DFT results

Crystal & Space group & System & Method & Result & experiment \\
\hline
AgBiS2 & Pnnm & - & HSE06 & calculated bandgap energy 0.79 eV & AgBiS2 (alloy, Fm-3m): band gap = 0.98 eV (295 K, UV-Vis-NIR absorption) \\
UCaBa₂O₆ & No. 225 & - & r2SCAN+U & V/N 16.5 Å^3/atom & - \\
Ag₅Cl₇ & No. 139 & - & HSE06 & V/N 26.1 Å^3/atom & - \\
Co₂RbF₇ & No. 141 & - & r2SCAN & total magnetic moment per atom 0.00 μ_B/atom & - \\
PtNi₂Hf & No. 123 & - & r2SCAN & enthalpy of formation -0.74 eV per atom & - \\
ScRbS₂ & No. 166 & - & r2SCAN & density 3.32 g/cc; energy relative to competing phases -44 meV atom⁻¹; energy of cohesion 4.67 eV per atom & - \\
CaAuAl3 & I4mm & - & r2SCAN & total magnetic moment per atom 0.00 μ_B/atom & - \\
AlLiSi₂O₆ & No. 21 & - & r2SCAN+D4 & V/N 12.9 Å^3/atom & AlLiSi2O6 (C2/c): volume = 9.74 Å³/atom (diffraction) \\
CdCu₂O₂ & No. 92 & - & r2SCAN & V/N 13.4 Å^3/atom & - \\
CrBaRb₂Se₄ & No. 42 & - & r2SCAN & density 4.19 g/cc; energy relative to competing phases 108 meV atom⁻¹; energy of cohesion 3.45 eV per atom & - \\
Na2ThS3 & P63/mmc & - & r2SCAN+rVV10 & density 4.33 g/cc; energy of cohesion 4.49 eV per atom; density of states at the Fermi level 0.753 per eV per atom & - \\
chromium monoboride & No. 63 & - & PBE & enthalpy of formation -0.53 eV per atom & formation enthalpy = -75.4 kJ/mol (orthorhombic) \\
Li3Mn2(PO4)3 & Pna21 & - & r2SCAN+U & calculated bandgap energy 1.22 eV & - \\
Ni₉O₈F₂ & No. 12 & - & r2SCAN+U & calculated bandgap energy 3.02 eV & - \\
TaWSeS3 & Pm & - & r2SCAN+rVV10 & V/N 19.4 Å^3/atom & - \\
Al₄SiO₂N₄ & No. 160 & - & HSE06 & calculated bandgap energy 3.58 eV & - \\
sodium bismuth titanate & No. 107 & - & r2SCAN+rVV10 & total magnetic moment per atom 0.00 μ_B/atom & - \\
MnBa₃S₅ & No. 176 & - & r2SCAN & V/N 25.8 Å^3/atom & - \\
NaKGeF₆ & No. 129 & - & r2SCAN & V/N 15.2 Å^3/atom & - \\
Mn₂LuSi₂ & No. 139 & - & PBE & total magnetic moment per atom 0.00 μ_B/atom & - \\
K₄SeS₂ & No. 166 & gap: G0W0, wavelength: 589, thickness: 500 & r2SCAN+rVV10 with independent particles and G0W0's gap, at 589 nm & index of refraction at λ = 589 nm (if hν is below the direct bandgap) 2.01; birefringence at 589 nm (if below the direct band gap) 0.695 & - \\
AlFe₂Mn₄Si & No. 115 & - & r2SCAN+rVV10 & maximum on-site magnetic moment 3.47 μB; saturation magnetisation μ_0M_s 0.15 T; magnitude of the spin polarisation P at the Fermi energy 38 %; energy of the lowest non-ferromagnetic order relative to the ferromagnetic state -106.7 meV per magnetic atom & - \\
ZnCo₄La & No. 187 & - & r2SCAN & V/N 14.9 Å^3/atom & - \\
β-ditantalum hydride & No. 21 & - & r2SCAN & V/N 12.9 Å^3/atom & - \\
Rb2CuBeBr6 & P21/m & - & r2SCAN+rVV10 & V/N 30.7 Å^3/atom & - \\
BeMgK₂P₂ & No. 72 & - & r2SCAN & total magnetic moment per atom 0.00 μ_B/atom & - \\
cesium iodide & No. 194 & - & HSE06 & calculated direct gap E_g^dir 4.82 eV; density 3.61 g/cc & CsI (Pm-3m): band gap = 6.2 eV, density = 4.51 g/cm³ (298 K, unactivated) \\
PbTl₃RbTe₃ & No. 12 & - & HSE06 & calculated direct gap E_g^dir 1.04 eV & - \\
GaBaH₅ & No. 31 & - & r2SCAN & V/N 14.0 Å^3/atom & - \\
BeCaPH & No. 156 & - & r2SCAN & density 2.49 g/cc; energy relative to competing phases -94 meV atom⁻¹; energy of cohesion 3.79 eV per atom & - \\
SnPb₂Sm & No. 123 & - & the Hubbard-I limit (on PBEsol, with multiplets scaled to measurement) & position of the empty 4f level relative to E_F 0.30 eV; lanthanide valence in the Hubbard-I approximation 3 & - \\
MnFeO₄H & No. 12 & - & r2SCAN+rVV10 & total magnetic moment per atom 0.29 μ_B/atom & - \\